Simulation summary

DFT (PBEsol) run on corundum-type vanadium(III) oxide(10-11) surface [R-3c], 4.0 Å film finished: net magnetic moment μ = 0.02 μ_B/atom
DFT (r2SCAN) run on Ga₈N₃P₃Sb₂ [Pm], neutral N interstitial, 32-atom cell finished: electronic DOS in a window of about ±0.4 eV centered on the Fermi energy = 0.126 states/eV per atom
DFT-LDA run on cubic triniobium tin, substitutional Ca impurity at the Sn site, 1 in 8 (remark: doubtful: it includes the strain energy of another functional's geometry) finished: substitution energy = 3.27 eV
PBEsol0 run on pyrite-type SnO2 [Pa-3] finished: calculated widest band gap in the vicinity of the Fermi level = 3.183 eV, calculated energy of the lowest unoccupied state relative to the highest occupied state = 3.183 eV [lab value: SnO2 (P42/mnm): band gap = 3.6 eV (300 K, optical)]
hybrid DFT (HSE06) run on Ga8PAs7 [Fmm2], neutral Ga-on-As antisite (site 2 of 3), 32-atom cell, from the pure elements (remark: doubtful: it includes the strain energy of another functional's geometry) finished: formation energy = 2.78 eV
hybrid DFT (HSE06) run on BaCaAu₂As₂(11-20) surface [P-3m1], 8.9 Å film finished: E_vac − E_VBM = 3.40 eV
DFT (PBEsol) run on VCo₂Pt [P4/mmm], substitutional Mn impurity at the Co site, 1 in 16 (remark: doubtful) finished: substitution energy = 0.08 eV
DFT-LDA run on Sc4TiIn5 [P4/mmm] finished: net magnetic moment μ = 0.00 μ_B/atom
DFT (r2SCAN) run on PtCu2Al2 [P3m1] finished: electronic DOS in a window of about ±0.2 eV centered on the Fermi energy = 0.302 states/eV per atom
DFT (PBEsol) run on Y3CuAl3Si2 [P-62m], (10-10) surface, 11.9 Å film finished: surface energy γ = 1.38 J/m²
MACE-MPA-0 (machine-learned potential) run on Ac₂Cu₂O₂SeS [Imma] finished: polycrystalline shear wave velocity = 1.885 km/s, Debye temperature from elastic wave velocities = 234.1 K
DFT (r2SCAN) run on Pb2FeTaO6 [I4/m], (100) surface, 8.4 Å film (remark: not the ground state) finished: maximum local spin moment = 4.041 Bohr magnetons
DFT (r2SCAN) run on SrInAlGe₂(11-20) surface [P3m1], 6.5 Å film finished: nearest-neighbor distance averaged over all atoms = 2.712 Å, film thickness (nucleus to nucleus) = 5.120 Å, smallest interatomic separation = 2.527 Å
r2SCAN+SOC run on SrPtZn [P4/nmm], neutral Pt vacancy defect, 24-atom cell finished: electronic DOS in a window of about ±0.4 eV centered on the Fermi energy = 0.423 states/eV per atom
BEEF-vdW run on K₂CuNbSe₄(100) surface [Fddd], 7.1 Å film (remark: doubtful: it includes the strain energy of another functional's geometry) finished: surface energy γ = 0.86 J/m²
HSE06+D3(BJ) run on 6R-tantalum diselenide [R3m], substitutional Bi impurity at the Se site (site 1 of 4), 1 in 16 (remark: doubtful: the cells may differ in a second way, such as a distortion that only some of them made, so their differences needn't come from the stated change) finished: electronic DOS in a window of about ±0.4 eV centered on the Fermi energy = 0.389 states/eV per atom
r2SCAN+SOC run on Zr₄NbCN₄ [R-3m], neutral Nb-on-Zr antisite (next to 3 C and 3 N), 30-atom cell finished: electronic DOS in a window of about ±0.4 eV centered on the Fermi energy = 0.322 states/eV per atom
DFT (PBEsol) run on HfTa₂Si₂ [P4/mbm], neutral Si vacancy defect, 40-atom cell finished: electronic DOS in a window of about ±0.4 eV centered on the Fermi energy = 0.338 states/eV per atom
DFT (r2SCAN) run on La₃Si₂N₃O₄ [I-4m2], neutral La vacancy defect (12-fold site), 60-atom cell (remark: doubtful) finished: total spin magnetic moment of the cell = 0.327 Bohr magnetons, maximum local spin moment = 0.054 Bohr magnetons
DFT (r2SCAN) run on La₃RhIn₃Si₂ [P31m] finished: lattice constant a = 7.471 Å, lattice parameter c = 4.504 Å
DFT (r2SCAN) run on MnTi₂S₄ [C2/m] (remark: doubtful) finished: electronic DOS in a window of about ±0.2 eV centered on the Fermi energy = 0.294 states/eV per atom, degree of spin polarisation around EF = -79.72 %, maximum local spin moment = 4.211 Bohr magnetons
DFT (PBEsol) run on NbMo₆ [R-3], neutral Nb vacancy defect, 35-atom cell, Nb-rich finished: formation energy = 3.63 eV
HSE06+D3(BJ) run on HfTiSe₃Te [P3m1], substitutional Bi impurity at the Te site, 1 in 4 (remark: doubtful: it includes the strain energy of another functional's geometry) finished: substitution energy = 1.40 eV
DFT (r2SCAN) run on kesterite-type CZTS, substitutional Pd impurity at the Zn site, 1 in 4 (remark: doubtful: the moment doesn't fit the electron count, so bands are partly filled on this k-mesh) finished: total spin magnetic moment of the cell = 0.593 Bohr magnetons, maximum local spin moment = 0.185 Bohr magnetons
vdW-DF-C09 run on MoInO4 [Cmmm], (010) surface, 10.2 Å film finished: work function Φ = 4.56 eV
optB88-vdW run on TiTaC(11-20) surface [P3m1], 4.6 Å film (remark: doubtful) finished: work function Φ = 3.29 eV
HISS run on CaSc₂In₉ [P4/mmm] finished: electronic DOS in a window of about ±0.4 eV centered on the Fermi energy = 0.386 states/eV per atom
SevenNet-0+D3(BJ) (machine-learned potential) run on ScSb₃Se₄Te₂ [Pm] finished: V/N = 27.1 Å³ per atom
DFT (r2SCAN) run on Sc₂Cu₂In [P4/mbm] finished: V/N = 17.9 Å³ per atom
hybrid DFT (HSE06) run on A15 Cr3Pt [Pm-3n], Mn substituting for Pt, 1 in 8 (remark: doubtful: the cells may differ in a second way, such as a distortion that only some of them made, so their differences needn't come from the stated change) finished: electronic DOS in a window of about ±0.4 eV centered on the Fermi energy = 0.800 states/eV per atom
N12-SX run on Be₂Sn₂PAs₃ [C2] finished: calculated band gap Eg = 1.41 eV
DFT (r2SCAN) run on Pd₆MnNiS₈ [P2/m] finished: formation energy per atom = -0.53 eV/atom